[HSEsol+SOC] C4TiV4 (I4/m): V/N = 9.7 Å³/atom
[PBEsol] LuMgNO (P4/mmm): V/N = 11.8 Å³/atom
[AM05] B2GaNSb2 (P3m1): V/N = 16.3 Å³/atom
[PBEsol] Sr3ZnGa3Si2 (P-62m): V/N = 22.4 Å³/atom
[PBEsol] Al3InO6 (Cm): V/N = 10.6 Å³/atom
[r²SCAN-L] N2SSbZr4 (P-6m2): V/N = 16.3 Å³/atom
[PET-OMat-S (machine-learned potential)] AlHf2N3 (Immm): V/N = 10.8 Å³/atom
[TM] B2 iron monosilicide, 9 GPa: V/N = 9.9 Å³/atom
[r²SCAN+rVV10] NbRhNi4 (F-43m): V/N = 11.9 Å³/atom
[r2SCAN] InGa3Sb4 (Pmm2): V/N = 30.3 Å³/atom
[SevenNet-0 (machine-learned potential)] Ge4SiSn (Cm): V/N = 25.0 Å³/atom
[SevenNet-l3i5 (machine-learned potential)] CdGdGe2Ni (F222): V/N = 19.2 Å³/atom
[r²SCAN-L] Hf2S (P63/mmc): V/N = 19.3 Å³/atom
[r2SCAN] MoP2 (C2/m), at 3 GPa: V/N = 14.4 Å³/atom
[PET-MAD-S 1.6 (machine-learned potential)] wurtzite carborundum, (11-20) biaxial strain, ε = +0.8%: V/N = 10.5 Å³/atom [measured: unstrained SiC (P63mc): volume 10.34 Å³/atom (diffraction)]
[PET-MAD-S 1.6+D3(BJ) (machine-learned potential)] LuO2 (C2/m): V/N = 11.9 Å³/atom
[r²SCANh] Al2AsSb (P-4m2), (001) biaxial strain, ε = -2.4%: V/N = 25.2 Å³/atom
[PET-MAD-S 1.6 (machine-learned potential)] Ag3AuSe2 (R32): V/N = 22.4 Å³/atom [measured: Ag3AuSe2 (I4132): volume 20.62 Å³/atom (diffraction)]
[MS0] SrAuCuSi2 (I-4m2), -1.6% uniaxial strain along [001]: V/N = 18.2 Å³/atom
[r2SCAN] PbS4Te2Zn5 (Cm): V/N = 24.4 Å³/atom
[PBEsol] spinel trigermanium tetranitride, +2% uniaxial strain parallel to [001]: V/N = 10.0 Å³/atom
[PBEsol] Cu4Li2Pt (I4/mmm): V/N = 13.4 Å³/atom
[r²SCAN+rVV10] GeS2Sb2Te2 (R3m): V/N = 27.1 Å³/atom
[BEEF-vdW] AlMo2Ti3 (P4/mmm): V/N = 16.1 Å³/atom
[r2SCAN] KAg3ZrSe4 (P-43m): V/N = 30.4 Å³/atom
[OFR2] Ge2Si3Sn3 (P3m1), 1.5 GPa: V/N = 25.0 Å³/atom
[r²SCAN+SOC] BCu2GaSe4 (I-4): V/N = 19.3 Å³/atom
[r²SCAN+D3(BJ)] AlGa3O8Ti (Cm), 5 GPa: V/N = 10.4 Å³/atom
[PBEsol] CuMoTiZr (F-43m): V/N = 16.0 Å³/atom
[HSE06] LaAg5 (F-43m): V/N = 20.9 Å³/atom
[LDA] TiCrSe2 (P-31m) (remark: doubtful): V/N = 15.5 Å³/atom
[r2SCAN] Al3Mg2Rh (R-3m): V/N = 16.6 Å³/atom